r²SCAN run on ZrSi3 (Cmcm, no. 63) finished: average volume per atom = 16.9 Å3/atom
r²SCAN run on Hf2Pd (I4/mmm), no spin finished: average volume per atom = 19.3 Å3/atom; vs observed: Hf2Pd (I4/mmm): volume 19.48 Å³/atom (diffraction)
r²SCAN run on LaPtNbO6 (F-43m, no. 216) finished: average volume per atom = 13.3 Å3/atom
HSE run on CrMoO3 (R-3, no. 148) finished: average volume per atom = 10.4 Å3/atom
r²SCAN run on indium suboxide (In2O) (I41/acd, no. 142) finished: average volume per atom = 22.9 Å3/atom
r2SCAN+rVV10 run on Sn3SbAs (P-3m1, no. 164) finished: average volume per atom = 31.9 Å3/atom
r²SCAN run on Rb6Ba4Ni5Ir5O30 (R-3m, no. 166) finished: average volume per atom = 13.9 Å3/atom
r2SCAN+rVV10 run on In3As5O12 (I-43m, no. 217) finished: average volume per atom = 13.4 Å3/atom